When Ni₂AuIn₄ (R3̄m) is calculated with PBEsol, the formation energy is -0.14 eV/atom.
We ran PBEsol+DMFT on Co5PdAl6 (Cmmm) (+1.5% uniaxial strain along [010], other dimensions held) and found that its largest long-lived d-shell local moment in the paramagnetic state is 0.292 μ_B, its maximum equal-time d-shell moment is 1.347 μ_B and its effective mass enhancement is 1.549.
We ran PBEsol on NiCo₃B₂ (Fmm2) and found that its net spin moment is 0.36 μB per atom.
We ran PBEsol on LiAgHgTaTe₄ (P222) and found that its D(E) averaged from about 0.2 eV below to about 0.2 eV above EF is 0.240 states/eV per atom.
When V5B6 (Cmmm) (+2.4% biaxial strain in the (001) plane) is calculated with r2SCAN, the unit-cell edge length a is 3.038 Å, the b-axis lattice constant is 21.66 Å, the unit-cell parameter c is 2.996 Å, the volumetric mass density is 5.385 g/cm³, the average nearest-neighbor distance is 2.002 Å and the shortest center-to-vertex distance in the V coordination polyhedron is 2.228 Å. Experiment gives V5B6 (Cmmm) a = 2.974 Å (quoted experiment, on the paper's own axes).
We ran PBEsol on Ti₄NbCo₅ (P4/mmm) (pressurized to 12 GPa) and found that its DOS spin polarization near EF is 9.56 %.
When C16H8N2 (P-1) is calculated with LDA, the mh* (harmonic average over directions) is 2.906 m_0.
We ran LDA on Rb₂LiMnH₆ (P3̄m1) and found that its lowest zone-center optical phonon frequency (negative if imaginary) is 59.49 cm-1.
When BaTiRuO₆ (P3̄1c) is calculated with optPBE-vdW, the D(E) averaged from about 0.4 eV below to about 0.4 eV above EF is 0.389 states/eV per atom, the DOS spin polarization near EF is 70.56 % and the max. atomic spin moment ms is 1.295 μ_B.
We ran PBEsol on Si3As4 (P-43m) and found that its formation energy is -0.01 eV/atom.
We ran SevenNet-0 (machine-learned potential) on ZnTiF₆ (P3̄1c) and found that its lowest zone-center optical phonon frequency (negative if imaginary) is 79.26 cm-1.
When ScCu2Zn (Pm-3m) is calculated with r2SCAN, the formation energy is -0.20 eV/atom.
When TiMo₃ (Fm3̄m) ((111) in-plane biaxial strain of +2%) is calculated with EAM (force field), the atomic volume is 16.5 Å3/atom.
We ran MS0 on HfSeTe (P21/m) (remark: doubtful: it includes the strain energy of another functional's geometry) and found that its formation energy is -1.09 eV/atom.
When In₄Bi₂Se₉ (P1̄) is calculated with r2SCAN+D3(BJ), the formation energy is -0.59 eV/atom.
When YZr₂Co₃ (P4/mmm) is calculated with LDA, the computed band gap is 0.00 eV.
We ran PBEsol+DMFT on FeCoB₂ (Amm2) and found that its largest long-lived d-shell local moment in the paramagnetic state is 0.524 μ_B, its maximum equal-time d-shell moment is 1.763 μ_B and its effective mass enhancement is 1.728.
When W₃Mo₄ (Fmm2) (pressurized to 6 GPa) is calculated with r2SCAN, the distance from Mo to its farthest first-shell neighbor is 2.725 Å and the relative change in volume ΔV/V0 is -1.942 %.
We ran r2SCAN on Fe₄CoIn₂ (R3̄m) ([0001] axis strained uniaxially by +0.75%) and found that its net spin moment is 1.63 μB per atom.
We ran BEEF-vdW on AgCu₂Sn₄ (C2/m) (remark: doubtful: it includes the strain energy of another functional's geometry) and found that its formation energy is 0.07 eV/atom.
We ran r2SCAN on Ti₉O₁₇ (P1̄) and found that its D(E) averaged from about 0.4 eV below to about 0.4 eV above EF is 0.512 states/eV per atom.
When CdBH₅ (C2/c) (cell parameters taken from ZnBH₅) is calculated with B3PW91, the computed smallest valence-to-conduction band gap at the same k-point is 4.450 eV.
When YSc₄InN₆ (P3m1) is calculated with MACE-MPA-0 (machine-learned potential), the formation energy is -1.52 eV/atom.
When Ba₂Sr₂LiZn (Amm2) is calculated with PET-OMat-S (machine-learned potential), the formation energy is -0.06 eV/atom.